[r²SCAN] Hf6PtAl2 [P-62m]: density of states within about 0.2 eV of the Fermi level = 0.736 states/eV per atom
[r2SCAN+rVV10] Ni2CoTaO6 [R3]: density of states within about 0.2 eV of the Fermi level = 0.416 states/eV per atom, spin polarisation near the Fermi level = -96.68 %, largest spin moment on one atom = 2.881 μB
[PET-OMAD-S (machine-learned potential)] SrPb2SnTe3S [Pm], -2% uniaxial strain along [100]: volume = 32 Å³/atom
[rVV10] C4H4O2 [P-1], at 1 GPa: volume = 9 Å³/atom [experiment: C4H4O2 (P-1) at ambient pressure: volume 10.66 Å³/atom (190 K, diffraction)]